At the MACE-MPA-0 (machine-learned potential) level, BiIn (P4/nmm, no. 129) (uniaxial [110] strain of +2%) shows a volume of 31.8 Å³ per atom. In experiments on unstrained BiIn (P4/nmm), the volume is 29.88 Å³/atom (diffraction).